{"formula": "LiFeS₂", "sg": "P3̄m1, #164", "case": "under +1.8% shear between [0001] and [11̄00]", "xc": "DFT (LDA)", "magnetization M [μB/atom]": 0.2}
{"formula": "Fe₄C", "sg": "P4̄3m, #215", "xc": "AM05", "magnetization M [μB/atom]": 1.7}
{"formula": "tetrataenite (FeNi)", "xc": "LDA (VWN)", "magnetization M [μB/atom]": 1.6, "measured": "Fe0.5Ni0.5 (alloy, Fm-3m): saturation moment per atom 1.65 μB (magnetisation)"}
{"formula": "brunogeierite (GeFe₂O₄)", "case": "(110) in-plane biaxial strain of +2.4%, no out-of-plane cell relaxation", "xc": "DFT-r2SCAN", "magnetization M [μB/atom]": 1.1}
{"formula": "V₂Ag₄GaSi", "sg": "R3̄m, #166", "xc": "DFT-PBEsol", "magnetization M [μB/atom]": 0.6}
{"formula": "Rb₄FeSbCl₁₂", "sg": "P4/mmm, #123", "case": "(001) in-plane biaxial strain of -3%, no out-of-plane cell relaxation", "xc": "DFT-PBE", "magnetization M [μB/atom]": 0.3}
{"formula": "Eu3In4Ge", "sg": "I4/mcm", "xc": "PBE+U", "magnetization M [μB/atom]": 0.0}
{"formula": "TaV₂MoO₆", "sg": "R3, #146", "case": "-1% strain applied along the [0001] axis", "xc": "DFT-PBEsol", "magnetization M [μB/atom]": 0.3}
{"formula": "Fe₂MnPt₃Ni₂", "sg": "Cmmm, #65", "xc": "DFT-PBEsol", "magnetization M [μB/atom]": 1.4}
{"formula": "Co2Pt2PdNi", "sg": "C2/m", "case": "-1% biaxial strain in the (001) plane", "xc": "BLYP", "magnetization M [μB/atom]": 0.9}
{"formula": "CoNi3Ag2Sn2", "sg": "Pm", "xc": "DFT-PBE", "magnetization M [μB/atom]": 0.2}
{"formula": "MnHgSe₂", "sg": "Cm, #8", "case": "+3% [001] uniaxial strain, lateral dimensions fixed", "xc": "DFT-PBE", "magnetization M [μB/atom]": 0.0}
{"formula": "Co₃PdNi₃", "sg": "R3, #146", "xc": "LAK", "magnetization M [μB/atom]": 1.2}
{"formula": "Hf2TiCrN4", "sg": "P2/m", "xc": "DFT-PBE", "magnetization M [μB/atom]": 0.0}
{"formula": "Ca₃CoCrO₆", "sg": "R3̄c, #167", "xc": "PBE+U", "magnetization M [μB/atom]": 0.1}
{"formula": "NaMnO2", "sg": "P-1", "case": "+1% uniaxial strain along [001], other dimensions held", "xc": "DFT-r2SCAN", "magnetization M [μB/atom]": 0.0}